{"compound": "rutile MgF2", "space_group": "P42/mnm", "system": "Ag substituting for Mg, under -2.4% of biaxial strain in the (001) plane, 1 in 8", "expt.": "undoped MgF2 (P42/mnm): band gap 12.4 eV (reflectance)", "method": "PBEsol", "theoretical largest spacing between adjacent energy levels near the Fermi level [eV]": 3.925, "theoretical electronic gap between occupied and empty levels [eV]": 0.216}
{"compound": "AlGaAs₂", "space_group": "P3m1", "method": "rSCAN", "theoretical largest spacing between adjacent energy levels near the Fermi level [eV]": 1.312, "theoretical electronic gap between occupied and empty levels [eV]": 1.312}
{"compound": "AlIn₃Sc₂N₆", "space_group": "Pm", "system": "neutral Sc monovacancy (site 1 of 2), supercell size: 24 atoms", "method": "PBE0", "remark": "doubtful: the moment doesn't fit the electron count, so bands are partly filled on this k-mesh", "theoretical largest spacing between adjacent energy levels near the Fermi level [eV]": 1.293, "theoretical electronic gap between occupied and empty levels [eV]": 0.000, "M_tot per cell [Bohr magnetons]": 1.593, "largest atomic spin magnetic moment [Bohr magnetons]": 0.439}
{"compound": "zincblende scandium mononitride", "space_group": "F-43m", "system": "Al replacing Sc, substitution level 1/16", "expt.": "undoped ScN (Fm-3m): band gap 0.9 eV", "method": "HSE03", "theoretical largest spacing between adjacent energy levels near the Fermi level [eV]": 3.303, "theoretical electronic gap between occupied and empty levels [eV]": 3.303}
{"compound": "Ga₃PO₇", "space_group": "R3m", "system": "N replacing O (1-fold site), substitution level 1/21", "method": "PBEsol", "theoretical largest spacing between adjacent energy levels near the Fermi level [eV]": 2.904, "theoretical electronic gap between occupied and empty levels [eV]": 0.000}
{"compound": "ZnMg₂STe₂", "space_group": "P3m1", "system": "neutral Te monovacancy (next to 4 Mg), supercell size: 24 atoms", "method": "HSE06@PBE", "theoretical largest spacing between adjacent energy levels near the Fermi level [eV]": 0.913, "theoretical electronic gap between occupied and empty levels [eV]": 0.913}
{"compound": "BaTa2O6", "space_group": "Pbam", "system": "Cl substituting for O (site 2 of 3), 4.17% Cl", "expt.": "undoped BaTa2O6 (orthorhombic): band gap 4.1 eV", "method": "PBE", "theoretical largest spacing between adjacent energy levels near the Fermi level [eV]": 2.557, "theoretical electronic gap between occupied and empty levels [eV]": 0.000}
{"compound": "YSc2In2N5", "space_group": "R3m", "method": "LDA", "theoretical largest spacing between adjacent energy levels near the Fermi level [eV]": 0.598, "theoretical electronic gap between occupied and empty levels [eV]": 0.598}
{"compound": "ZnMgO₂", "space_group": "R-3m", "system": "Ag replacing Zn, substitution level 1/7", "expt.": "ZnMgO2 (alloy, P63mc): band gap 4.5 eV (film)", "method": "HSE06+D3(BJ)", "theoretical largest spacing between adjacent energy levels near the Fermi level [eV]": 2.568, "theoretical electronic gap between occupied and empty levels [eV]": 0.000, "M_tot per cell [Bohr magnetons]": 1, "largest atomic spin magnetic moment [Bohr magnetons]": 0.408}
{"compound": "SnPbSTe", "space_group": "R3m", "system": "neutral Te monovacancy, supercell size: 28 atoms", "method": "HSE06", "theoretical largest spacing between adjacent energy levels near the Fermi level [eV]": 0.511, "theoretical electronic gap between occupied and empty levels [eV]": 0.000, "largest atomic spin magnetic moment [Bohr magnetons]": 0.000}
{"compound": "Cd₅S₄Se", "space_group": "R3m", "system": "neutral native S interstitial, supercell size: 30 atoms", "method": "HSE06@PBE", "theoretical largest spacing between adjacent energy levels near the Fermi level [eV]": 1.294, "theoretical electronic gap between occupied and empty levels [eV]": 1.294}
{"compound": "Ga₃InN₄", "space_group": "P3m1", "expt.": "In0.25Ga0.75N (alloy, wurtzite, P63mc): band gap 2.71 eV (film, spectroscopic ellipsometry)", "method": "HSE06", "theoretical largest spacing between adjacent energy levels near the Fermi level [eV]": 1.886, "theoretical electronic gap between occupied and empty levels [eV]": 1.886}
{"compound": "Al₃Ga₂InN₆", "space_group": "Cm", "method": "LDA", "theoretical largest spacing between adjacent energy levels near the Fermi level [eV]": 2.250, "theoretical electronic gap between occupied and empty levels [eV]": 2.250}
{"compound": "yttrium pyrosilicate", "space_group": "P2₁/m", "method": "mBJ", "theoretical largest spacing between adjacent energy levels near the Fermi level [eV]": 7.240, "theoretical electronic gap between occupied and empty levels [eV]": 7.240}
{"compound": "K₃SbO₄", "space_group": "P2/c", "system": "Na replacing K (site 2 of 3), substitution level 1/12", "method": "HSE06@PBE", "theoretical largest spacing between adjacent energy levels near the Fermi level [eV]": 3.726, "theoretical electronic gap between occupied and empty levels [eV]": 3.726}
{"compound": "geikielite (magnesium metatitanate)", "space_group": "R-3", "expt.": "band gap 3.7 eV (geikielite)", "method": "HSEsol", "theoretical largest spacing between adjacent energy levels near the Fermi level [eV]": 5.199, "theoretical electronic gap between occupied and empty levels [eV]": 5.199}